ReB2-type tungsten diboride (P6₃/mmc) by DFT-r2SCAN => volume 10 Å³ per atom [observed: WB2 (P6/mmm): volume = 8.03 Å³/atom (diffraction)]